Computed values

Formula; Symmetry; System; measured; Theory; Remark; Result
Cd1 S2 Se1 Zn2; P3m1, #156; neutral Se monovacancy, supercell of 24 atoms; -; PBE0@PBE; -; "calculated maximum gap around the Fermi energy 2.696 eV; calculated energy gap between occupied and unoccupied states 2.696 eV"
O4 Si1 Sn1; Cmmm, #65; neutral O monovacancy (4-fold site), supercell of 24 atoms; -; MS2; -; "calculated maximum gap around the Fermi energy 2.437 eV; calculated energy gap between occupied and unoccupied states 2.437 eV"
Mo3 Te8 W1; P-6m2, #187; -; -; rev-vdW-DF2; -; "calculated maximum gap around the Fermi energy 0.696 eV; calculated energy gap between occupied and unoccupied states 0.696 eV"
Ga1 In2 P3; I-4m2, #119; biaxially strained by -1% in the ordered crystal's own (001) plane; -; PBE0@PBE; -; "calculated maximum gap around the Fermi energy 2.246 eV; calculated energy gap between occupied and unoccupied states 2.246 eV"
Cr2 Mn1 O4; I4_1md, #109; -; Cr2 Mn1 O4 (Fd-3m): band gap 2.5 eV (single crystal, 10 K, optical conductivity onset from reflectivity); BLYP; -; "calculated maximum gap around the Fermi energy 1.295 eV; calculated energy gap between occupied and unoccupied states 1.295 eV"
willemite-II Si3N4; -; O incorporated on the N sublattice, 6.25% O-doped; undoped Si3N4 (γ, spinel, Fd-3m): band gap 5.05 eV (direct); LAK; -; "calculated maximum gap around the Fermi energy 4.615 eV; calculated energy gap between occupied and unoccupied states 0.000 eV"
O2 Si1; P3_121, #152; neutral O monovacancy, supercell of 27 atoms; undoped O2 Si1 (quartz, P3121): band gap 9.0 eV (approximate); HSE06@PBE; -; "calculated maximum gap around the Fermi energy 7.110 eV; calculated energy gap between occupied and unoccupied states 7.110 eV"
Ge2 Si5; Imm2, #44; -; -; HSE; -; "calculated maximum gap around the Fermi energy 1.018 eV; calculated energy gap between occupied and unoccupied states 1.018 eV"
Mo1 Te4 W1; P-6m2, #187; Bi incorporated on the Te sublattice (next to 3 W), 6.25% Bi-doped; -; r²SCAN; -; "calculated maximum gap around the Fermi energy 0.630 eV; calculated energy gap between occupied and unoccupied states 0.000 eV"
Ga1 In3 O6; R3, #146; -; -; GGA-PBEsol; -; "calculated maximum gap around the Fermi energy 1.343 eV; calculated energy gap between occupied and unoccupied states 1.343 eV"
Nb1 O8 Ta1 Y2; C2, #5; N incorporated on the O sublattice (site 1 of 4), 1 out of 16; -; HSE06@PBE; -; "calculated maximum gap around the Fermi energy 2.929 eV; calculated energy gap between occupied and unoccupied states 2.023 eV; total magnetic moment per cell 1 μB; maximum spin magnetic moment on a single atom 0.246 μB"
Al4 In4 N12 Sc1 Y3; P3m1, #156; neutral In monovacancy (site 1 of 2), supercell of 24 atoms; -; GGA-PBE; doubtful: the moment doesn't fit the electron count, so bands are partly filled on this k-mesh; "calculated maximum gap around the Fermi energy 1.426 eV; calculated energy gap between occupied and unoccupied states 0.000 eV"